Computed values

Ta2Nb2CN3 [C2/m] by PBEsol → density of states N(E) averaged over approximately E_F ± 0.2 eV 0.307 states/eV per atom
SnGeSiS6 [No. 9], -3% equibiaxial strain in (001) by PBE → ΔE vs. the undeformed cell 5.323 meV/atom, average in-plane stress (tensile positive) -1.047 GPa
potassium hexachlorotitanate (K2TiCl6) [No. 225] by SevenNet-l3i5 (machine-learned potential) → formation energy from the elements -1.83 eV atom⁻¹ [measured: formation enthalpy = -1747 kJ/mol]
SrPbTi2O6 [No. 121] by LDA → calculated band gap 1.89 eV [measured: Pb0.5Sr0.5TiO3 (alloy): optical gap = 3.55 eV (film)]
YScAlN3 [Amm2], at 8 GPa by PBE0 → calculated lowest direct bandgap 2.259 eV
ordered WS1.75Te0.25 [No. 8], -1.6% [100] uniaxial strain by PBE+D3(BJ) → average volume per atom 18.3 A^3/atom
Hg2Mg4Se3Te3 [No. 156] by r2SCAN+D3(BJ) → average volume per atom 30.1 A^3/atom
FeB-type HfSi [Pnma], +0.5% biaxial strain in the (001) plane by PBEsol → unit-cell edge length a 6.872 Å, b lattice parameter 3.785 Å, c 5.198 Å, theoretical density 10.15 g/cc, mean nearest-neighbour distance 2.576 Å, d_min(Si–first shell) 2.463 Å [measured: HfSi (Pnma): a = 6.889, b = 3.772, c = 5.223 Å (diffraction, on the paper's own axes); unstrained HfSi (FeB type, Pnma): density = 10.27 g/cm³]
zinc tantalate (ZnTa2O6) [No. 12], P = 15 GPa by PBEsol → d_max from Zn to its first coordination shell 1.862 Å, volume strain ε_V -9.958 %
Ta3Nb2VN6 [No. 174], -1% [0001] uniaxial strain by PBE → mean transverse normal strain 0.191 %
MgAg2 [Fd-3m] by vdW-DF → density of states N(E) averaged over approximately E_F ± 0.2 eV 0.376 states/eV per atom, G_VRH 21.32 GPa, VRH Young's modulus 57.29 GPa, elastic stiffness c11 78.32 GPa, elastic stiffness c12 52.43 GPa, elastic stiffness c44 29.78 GPa
NaCuI2O6 [No. 7] by MACE-MPA-0 (machine-learned potential) → bulk modulus B_0 19 GPa
PdNiGe2 [No. 31], +1.5% equibiaxial strain in (001) by r²SCAN → unit-cell edge length a 3.576 Å, b lattice parameter 5.635 Å, c 5.954 Å, theoretical density 8.592 g/cc, mean nearest-neighbour distance 2.419 Å, d_min(Pd–first shell) 2.410 Å
Ti2CrN3 [No. 164], uniaxial ε_[0001] = +4.5%, ε_⊥ = 0 by PBE → total magnetic moment per atom 0.40 μB/atom
WMoS3Te [P3m1] by HSE06 → calculated lowest direct bandgap 1.132 eV
ordered Mg0.2Cd0.2Zn0.6O [No. 160] by PBE → unit-cell edge length a 3.320 Å, c 41.26 Å, theoretical density 5.223 g/cc, mean nearest-neighbour distance 2.007 Å
AlV [No. 187], (0001) in-plane biaxial strain of +1.5%, no out-of-plane cell relaxation by PBEsol → density of states N(E) averaged over approximately E_F ± 0.2 eV 0.707 states/eV per atom, ΔE vs. the undeformed cell 7.070 meV/atom, average in-plane stress (tensile positive) 5.246 GPa
CuS [P42/mmc], +2% biaxial strain in the (001) plane by PBEsol+D3(BJ) → density of states N(E) averaged over approximately E_F ± 0.2 eV 0.381 states/eV per atom, avg. Fermi velocity v_F 6.450 10⁵ m/s
Sr2ZrPbO6 [No. 123] by PBE (remark: without LO-TO splitting) → maximum zone-center phonon frequency (no LO-TO splitting) 748 cm^-1
RuNi2Ga [No. 225] by PBE → average volume per atom 12.6 A^3/atom
In3P2Sb [No. 156], -2% equibiaxial strain in (0001) by LDA → ΔE vs. the undeformed cell 8.819 meV/atom, average in-plane stress (tensile positive) -2.605 GPa
ZrSiC2 [No. 186] by PW91 → average volume per atom 13.5 A^3/atom
ordered Cd0.6Hg0.4S0.8Se0.2 [No. 160] by revPBE+D3(BJ) (remark: without LO-TO splitting) → maximum zone-center phonon frequency (no LO-TO splitting) 296 cm^-1
ordered GeZr0.5Ti0.5O3 [No. 160], uniaxial ε_[0001] = +2.4%, ε_⊥ = 0 by HSE06 → calculated lowest direct bandgap 3.717 eV
ordered SnSe1.25S0.75 [No. 8], uniaxial ε_[001] = +4.5%, ε_⊥ = 0 by PBE+D3(BJ) → lowest zone-center optical phonon frequency (negative if imaginary) 58.64 cm^-1
Ho3Mn4Ge6 [No. 139] by PBE → unit-cell edge length a 3.915 Å, c 30.61 Å
ordered Ta1.5Nb0.5C [No. 11] by MACE-MPA-0 (machine-learned potential) → average volume per atom 13.9 A^3/atom
Ti2PbCN2 [P3m1] by PBEsol → average volume per atom 12.2 A^3/atom
rock salt lead(II) sulfide by PET-OMat-S (machine-learned potential) (remark: without LO-TO splitting) → maximum zone-center phonon frequency (no LO-TO splitting) 41 cm^-1 [measured: highest zone-centre phonon = 65.04 cm⁻¹ (300 K, zone-centre TO phonon)]
ordered In0.5Ga0.5Se [No. 187] by r2SCAN+D3(BJ) → calculated band gap 1.01 eV
ordered In0.5Ga0.5P [No. 156] by LDA → average volume per atom 22.3 A^3/atom
hafnia (HfO2) [No. 137], -1% equibiaxial strain in (001) by PBEsol → calculated lowest direct bandgap 4.671 eV [measured: unstrained HfO2 (phase not stated): smallest direct gap = 5.9 eV]